Calculated properties

* Pt3CuAg2 in P-3m1, (10-11) surface, ending in half a plane of Pt over Ag, Pt and Cu: r²SCAN workfunction 4.96 eV
* (001) C1 P2 Sc6 Se3 surface in No. 12, terminated by P over Sc: r²SCAN workfunction 5.16 eV
* Ca4BiPO in I4mm, (110) surface, ending in half a plane of Ca over Ca2BiPO, from the bulk band edges: r²SCAN ionization potential (IP) 2.62 eV
* (101̄0) Cu1 Sm1 Sn1 surface in No. 186, terminated by CuSn over 2 Sm: r²SCAN workfunction 4.41 eV
* diarsenic triselenide in No. 62, arsenic vacancy, 4c position, (x, y, z) = (0.05, 0.25, 0.17), growth chemical potentials minimizing the defect's E_form: r²SCAN+rVV10 with HSE06 band edges (remark: The perfect crystal gains by a distortion that a defect or a carrier set off in another calculation, so it is probably unstable at 0 K, and these numbers are for the undistorted form) ΔH_f (E_F = E_VBM + E_g/2) 0.64 eV
* Yb(H2PO2)3 in C2/m, (100) surface, ending in H over 2 H, H and P, from the bulk band edges: r²SCAN+rVV10 E_vac − E_CBM 5.11 eV
* Sb3 Sc1 Te6 in No. 166, antisite scandium on the antimony sublattice, growth conditions most conducive to defect formation: r²SCAN+rVV10 with HSE06 band edges formation energy at the VBM for charge state 0 0.08 eV
* As1 S2 Sb2 in No. 12, neutral antimony vacancy, Wyckoff position 4i (0.05, 0, 0.33), Sb-rich limit: r²SCAN+rVV10 (remark: ends as S on Sb's site beside a vacancy of S) defect formation energy 1.57 eV
* SrInTaO5 in C2/c, (110) surface, ending in O over SrIn, O and O, from the bulk band edges: HSE ionization potential (IP) 6.75 eV
* (101̄1) Al4 Li9 Sn5 surface in No. 164, terminated by half a layer of Sn over Li: r²SCAN workfunction 3.88 eV
* zircon-type ZrSiO₄ in No. 141, interstitial titanium diffusion, doubly positive, unpaired electrons: 2: HSE migration energy barrier along the [0 0 1] direction 0.32 eV
* chalcopyrite CdGeP2 in I-42d, Sb on Ge's site: HSE trap level E_t − E_v (+1/0) 1.54 eV, trap depth E_c − E_t (+1/0) 0.13 eV, trap level E_t − E_v (0/−1) 1.60 eV, trap depth E_c − E_t (0/−1) 0.07 eV
* metacinnabar (mercury(II) sulfide): r²SCAN+rVV10 volume per atom 25.6 A^3/atom; vs measured: volume = 25.05 Å³/atom (diffraction)
* (001) tungsten hemiboride surface in No. 140, terminated by 2 W over B and, on the other side, terminated by B over 2 W: r²SCAN averaged surface energy E_surf 3.22 J/m^2, average tensile surface stress (τ_11 + τ_22)/2 2.6 N/m
* Ir1 O5 V1 in No. 15: r²SCAN formation energy from the elements -1.58 eV/atom
* Sr2ZnO3 in Pnma, F on O's site, site 4c at 0.17 0.25 0.77: r²SCAN with HSE06 band edges (remark: further charges may be stable) no. of unpaired e⁻ (charge +1) 0.00, no. of unpaired e⁻ (charge 0) 1
* (103) Pt2 Si2 Tm1 surface in No. 139, terminated by Pt over Si: r²SCAN outward displacement of the outermost Pt atoms relative to the slab centre -0.41 Å
* (121) Cu1 O1 Zr6 surface in No. 2, terminated by 2 Zr over Zr₂CuO: r²SCAN surface energy γ 1.64 J/m^2
* TaNi3 in Pmmn, (001) surface, ending in 2 Ni over Ni: r²SCAN outward displacement of the outermost Ni atoms relative to the slab centre -0.07 Å
* Ca5 O6 Sr1 in No. 12, calcium vacancy, Wyckoff position 4g (0, 0.33, 0): r²SCAN with HSE06 band edges no. of unpaired e⁻ (charge -1) 1, no. of unpaired e⁻ (charge -2) 0.00
* InP₀.₉₃₃N₀.₀₆₇ in No. 186, random substitutional alloy: r²SCAN+rVV10 average In–P bond length 2.54 Å, average In–N bond length 2.24 Å
* (011̄) C₂₂H₁₈CuLu₂N₂O₁₈ surface in No. 2, terminated by H (out of CH) over 3 H (out of CH₄), C, CH (out of CH₄), C (out of CH) and H, from the bulk band edges: r²SCAN+rVV10 ionization potential (IP) 5.19 eV
* BaZrP in P4/nmm: r²SCAN+rVV10 formation energy from the elements -1.04 eV/atom
* Ruddlesden-Popper SrLa₂Al₂O₇, antisite aluminum on the lanthanum sublattice, growth conditions most conducive to defect formation: r²SCAN with HSE06 band edges formation energy at the VBM for charge state +1 1.78 eV, formation energy at the VBM for charge state 0 2.68 eV, formation energy at the VBM for charge state -1 7.23 eV, formation energy at the VBM for charge state -2 12.22 eV